DFT results

Task: estimate the MS2 result for Ge6Se5Te in C2/m (at a pressure of 2 GPa).
Answer: calculated band gap 0.00 eV

Task: estimate the PET-OMat-S (machine-learned potential) result for Nb4Ta2Mo in C2/m.
Answer: volume 17.9 Å³ per atom

Task: estimate the DFT-HSE06 result for ordered CuIn0.5Ga0.5S2 in I-42m (at a pressure of 1.5 GPa).
Answer: calculated minimum direct band gap 1.560 eV and direction-averaged hole mass mh (harmonic mean) 0.436 m_e

Q: What does DFT-r2SCAN give for Al5AgIrY in C2/m (uniaxially strained by -1% along [010])?
A: The N(E) within ~0.4 eV of EF is 0.311 states/eV per atom, the strain energy Es is 0.688 meV/atom and the longitudinal stress in uniaxial tension (+) or compression (−) is -1.335 GPa.

Task: estimate the DFT-r2SCAN result for PtCoMnMg in P-42m.
Answer: N(E) within ~0.4 eV of EF 0.621 states/eV per atom, spin polarization near the Fermi level -37.60 %, maximum zone-centre phonon frequency ω_max of the modelled cell 342.0 cm⁻¹, largest single-site spin moment (m_max) 3.736 Bohr magnetons and configurational energy (F-43m ordering taken as zero) 15.09 meV/atom

Task: estimate the DFT-r2SCAN result for SrCa2WN4 in Pmn21 (remark: doubtful).
Answer: direction-averaged hole mass mh (harmonic mean) 1.802 m_e

Task: estimate the DFT-PBEsol result for AlCo3WHf2Ge2 in Pm (keeping the Ti2WCo3AlGe2 lattice).
Answer: N(E) within ~0.2 eV of EF 0.578 states/eV per atom

Q: What does PET-OMat-S (machine-learned potential) give for Cu3Ti2 in P4/nmm?
A: The formation energy per atom is -0.13 eV atom⁻¹.
When it is measured, the formation enthalpy is -46.8 kJ/mol (calorimetry).

Task: estimate the DFT-r2SCAN result for Sr4GeSeCl2 in P2/m.
Answer: median optical excitation energy 2.761 eV

Task: estimate the HSE06+BSE result for HfO2 in P4_2/nmc ([001], [110] shear strain component = +4.5%).
Answer: binding energy Eb of the lowest-energy direct exciton 0.413 eV and 589 nm refractive index with excitonic contributions included 2.245
Experiment gives unstrained HfO2 (phase not stated) a refractive index of 1.95 (infrared).

Q: What does HSE12s give for YbNiIn2 in Cmcm?
A: The calculated band gap is 0.00 eV.

Q: What does GW (G₀W₀@r2SCAN) give for Al4Se4TeS in Pmm2 (+1.5% biaxial strain in the (100) plane)?
A: The calculated minimum direct band gap is 3.996 eV.

Q: What does PET-MAD-S 1.6+D3(BJ) (machine-learned potential) give for C6H4ClBi3 in P-1?
A: The bulk modulus K is 13 GPa.

Task: estimate the HISS result for C8H12 in C2/c.
Answer: calculated band gap 7.85 eV

Task: estimate the DFT-HSE06 result for Sr2PtAuGa12 in I4/mmm (+2% biaxial strain in the (100) plane).
Answer: calculated band gap 0.00 eV

Q: What does DFT-PBEsol give for ordered GaAs0.4Sb0.6 in R3m (under biaxial strain of +1.5% in the (0001) plane)?
A: The N(E) within ~0.2 eV of EF is 0.047 states/eV per atom, the strain energy Es is 4.246 meV/atom and the average of the two in-plane principal stresses (tension taken as positive) is 1.777 GPa.